Computed values

Li3CrO4 (Pmn21) by r²SCAN+U -> volume per atom 10.4 Å^3/atom
CsNa2Sb (Pmmn, No. 59) by r²SCAN+rVV10 -> volume per atom 38.0 Å^3/atom
reedmergnerite (BNaO8Si3) by r²SCAN+rVV10 -> volume per atom 11.1 Å^3/atom [lab value: volume 11.33 Å³/atom (diffraction)]
Cd3Mg2S4Te (I-4m2, No. 119) by r2SCAN -> volume per atom 26.0 Å^3/atom
AlCdSbTe (R3m, No. 160) by HSE06 -> volume per atom 32.1 Å^3/atom
Ni4P2Zr (P4_2/mnm, No. 136) by r2SCAN -> volume per atom 12.0 Å^3/atom
In2SbTi5 (Fmmm, No. 69) by r²SCAN+rVV10 -> volume per atom 18.8 Å^3/atom
sodium yttrium oxide (R-3m, No. 166) by r2SCAN -> volume per atom 13.8 Å^3/atom [lab value: NaYO2 (C2/c): volume 13.62 Å³/atom (diffraction)]
AlCu4La (Cmmm, No. 65) by r2SCAN -> volume per atom 16.2 Å^3/atom
rubidium calcium chloride (R-3c, No. 167) by r²SCAN+rVV10 -> volume per atom 29.7 Å^3/atom
Ag2MgSe4Sn (P-42m, No. 111) by r2SCAN -> volume per atom 27.4 Å^3/atom
Gd2HgO4 (C2/m, No. 12) by HSE06 -> volume per atom 15.6 Å^3/atom
Ba2F6Mn (P-3m1, No. 164) by r²SCAN+U -> volume per atom 15.1 Å^3/atom
Heusler AlFe2Mn, NSP calculation by r2SCAN -> volume per atom 10.8 Å^3/atom
SrIn2I8 (C2/m) by r²SCAN+rVV10 -> volume per atom 45.1 Å^3/atom
sulphur (R-3, No. 148) by r²SCAN+rVV10 -> volume per atom 23.1 Å^3/atom [lab value: volume 24.10 Å³/atom (diffraction)]
Dy4CoCd (F-43m) by r2SCAN -> volume per atom 24.7 Å^3/atom
germanium diselenide (Ibam, No. 72) by rev-vdW-DF2 -> volume per atom 28.9 Å^3/atom
(C4H6O4)(CH4ON2) (C2/c, No. 15) by r²SCAN+rVV10 -> volume per atom 8.4 Å^3/atom [lab value: volume 8.90 Å³/atom (150 K, diffraction)]
Ca2LaSbO6 (P21), no spin by r2SCAN -> volume per atom 13.7 Å^3/atom
La2Mn3ZnGe4 (P-4m2) by r2SCAN -> volume per atom 19.7 Å^3/atom
HoTiGe (P4/nmm) by r2SCAN -> volume per atom 20.7 Å^3/atom [lab value: volume 20.34 Å³/atom (diffraction)]
Ca3AlAs3 (Pnma) by HSE06 -> volume per atom 24.7 Å^3/atom
Ni7Pd (Fm-3m, No. 225) by r2SCAN -> volume per atom 11.2 Å^3/atom
Au3CsK2Sb2 (R-3m, No. 166) by r²SCAN+rVV10 -> volume per atom 31.1 Å^3/atom
AlFeGa (I4mm, No. 107) by r2SCAN -> volume per atom 12.9 Å^3/atom
Hf2Te3 (R-3) by vdW-DF-cx -> volume per atom 26.9 Å^3/atom
H2NaO2Rb (I4/mcm, No. 140) by r²SCAN+rVV10 -> volume per atom 12.7 Å^3/atom
MnO20Ru4Sr10 (I4/m, No. 87) by r2SCAN -> volume per atom 13.7 Å^3/atom
C2LiMnO6 (P-1, No. 2) by r2SCAN -> volume per atom 9.3 Å^3/atom
Gd12Co6Pb (Im-3) by r2SCAN -> volume per atom 25.0 Å^3/atom
GdCuO2 (R-3m) by r2SCAN -> volume per atom 16.0 Å^3/atom